According to GFN1-xTB (tight binding), Pb5SnZnSe7 (R3m) has a volume of 25.0 Å³/atom. At the WC level, RbCaRhF6 (F-43m) shows a volume of 14.0 Å³/atom. At the r²SCAN+D3(BJ) level, hcp Al (P63/mmc) (-1.6% uniaxial strain along [0001]) (remark: doubtful: the k-mesh, or the interpolation on it, may be too coarse) shows a volume of 15.5 Å³/atom. In the lab, unstrained Al (Fm-3m) shows a volume of 16.41 Å³/atom (diffraction). According to HSE06, CmPd3 (Pm-3m) has a volume of 17.8 Å³/atom. According to r2SCAN, BeCu4S5 (R3m) has a volume of 16.7 Å³/atom. According to MACE-MPA-0 (machine-learned potential), Hf3Zr3GaBi2 (P-62m) (+1.5% biaxial strain in the (11-20) plane) has a volume of 22.7 Å³/atom. According to HSE06+D3, MgO3Sn2 (C2/m) ((001) in-plane biaxial strain of -1%) has a volume of 16.4 Å³/atom. At the r2SCAN level, HgMgPbSnTe4 (P2/m) shows a volume of 30.6 Å³/atom. At the PBEsol level, CFe2SnW (P4/mmm) ((001) in-plane biaxial strain of +1%) shows a volume of 12.9 Å³/atom. At the r2SCAN level, Au4SnGeSb2 (Cmmm) shows a volume of 22.2 Å³/atom. At the rev-vdW-DF2 level, Ge2MnTe4 (R-3m) ((0001) in-plane biaxial strain of +0.5%) shows a volume of 27.2 Å³/atom. According to HSE06, Sc2S3 (Fddd) (+1.2% biaxial strain in the (001) plane) has a volume of 21.7 Å³/atom. According to PET-OMAD-S (machine-learned potential), AuBi4Pd5 (Immm) has a volume of 20.7 Å³/atom. According to rev-vdW-DF2, Ge2SSe (Pmn21) (-0.8% biaxial strain in the (010) plane) has a volume of 21.9 Å³/atom. According to SCAN+rVV10, NaReF6 (Fm-3m) has a volume of 17.3 Å³/atom. According to r2SCAN, Al2LaO6Sc (P4/mmm) (9 GPa) has a volume of 9.8 Å³/atom. At the HSE06 level, In2N4ScY (I-4m2) shows a volume of 12.8 Å³/atom. According to PET-MAD-S 1.6 (machine-learned potential), copper zinc germanium sulfide (P1) has a volume of 18.6 Å³/atom. According to SevenNet-0 (machine-learned potential), Ag2Ir4MoTi (P-4m2) has a volume of 15.4 Å³/atom. According to HSE06, Ba2O6PbSn (P4/mmm) has a volume of 14.8 Å³/atom. According to LDA, silver indium telluride (Pna21) has a volume of 32.7 Å³/atom. As measured, AgInTe2 (I-42d) has a volume of 33.02 Å³/atom (diffraction). At the SevenNet-0 (machine-learned potential) level, Al6Co5Cu (Cmmm) shows a volume of 11.9 Å³/atom. According to BLYP, Ge4Ni3Pt (Pm) has a volume of 15.7 Å³/atom. At the r2SCAN level, ordered Sn0.625Ge0.375O (I4mm) shows a volume of 16.4 Å³/atom. According to MACE-MPA-0 (machine-learned potential), As2NiSrW (I-4m2) has a volume of 20.3 Å³/atom. According to PBEsol, FeKSe2 (C2/c) ((001) in-plane biaxial strain of +1.5%) has a volume of 26.3 Å³/atom. According to PET-OMat-S (machine-learned potential), Fe5Ta4Ti (P4/mmm) has a volume of 14.1 Å³/atom. At the SOGGA level, N3Ti2W2 (I4/mmm) shows a volume of 10.5 Å³/atom. At the r2SCAN level, AlAuGeSe4 (I-4) shows a volume of 24.9 Å³/atom. At the r²SCAN+D3(BJ) level, Bi2Te3-type In2Te3 (R-3m) shows a volume of 30.8 Å³/atom. In experiments on In2Te3 (F-43m), the volume is 35.18 Å³/atom (diffraction). At the r²SCAN+rVV10 level, rhombohedral S (R-3) shows a volume of 23.0 Å³/atom. Experiment gives S (R-3) a volume of 23.56 Å³/atom (183 K, diffraction). At the MACE-MPA-0 (machine-learned potential) level, GaNi2S4 (Fd-3m) shows a volume of 17.0 Å³/atom.